DFT results

tetragonal copper selenophosphate (space group I4̄2m, #121) | HSE06+D3 | computed electronic band gap: 1.32 eV [observed: Cu3PSe4 (Pmn21): optical gap 1.4 eV (at room temperature, by diffuse reflectance, on a powder)]